First-principles data

When a (0 1 0)-oriented surface of Ag2CdSiSSe3 (Cm) (thickness t = 12.2 Å) is calculated with r²SCAN+D3(BJ)-ATM, the theoretical smallest direct gap is 1.484 eV.

We ran LDA on NaCdAs (F-43m) and found that its volume is 22.0 A^3/atom. Experiment gives NaCdAs (Pnma) a volume of 22.71 Å³/atom (diffraction).

We ran PBEsol on a neutral Ga-site vacancy (V(Ga)) in Pt6GaGe (I-42m) (supercell size: 32 atoms, reference: pure elements) and found that its ΔEf is 2.81 eV.

We ran PBEsol on Fe substituting for Co (site 3 of 4) in Co7Pd3 (P-6m2) (14.3% Fe) and found that its electronic DOS in a window of about ±0.4 eV centered on the Fermi energy is 0.977 states/eV per atom, its near-EF spin polarization is -57.69 %, its net spin magnetisation per cell is 13.84 μB and its maximum local spin moment is 2.813 μB.

We ran PBEsol on HfAu5 (C2/m) and found that its lowest optical-branch frequency at the BZ center (negative for an imaginary mode) is 58.94 cm-1.

We ran LDA on the (010) surface of Pb2SeTe (C2/m) (11.1 Å film) and found that its electron affinity χ is 4.60 eV.

When Pd replacing Ni (Pd(Ni)) in UNi2P2 (I4/mmm) (substitution level 1/10) is calculated with r²SCAN-L, the electronic DOS in a window of about ±0.4 eV centered on the Fermi energy is 0.875 states/eV per atom, the near-EF spin polarization is 32.52 %, the net spin magnetisation per cell is 11.35 μB and the maximum local spin moment is 2.115 μB.

We ran HSE06 on ordered In0.875Al0.125As (R3m) and found that its theoretical largest eigenvalue gap in the neighborhood of the Fermi level is 0.565 eV and its theoretical HOMO-LUMO energy gap ΔEHL is 0.565 eV.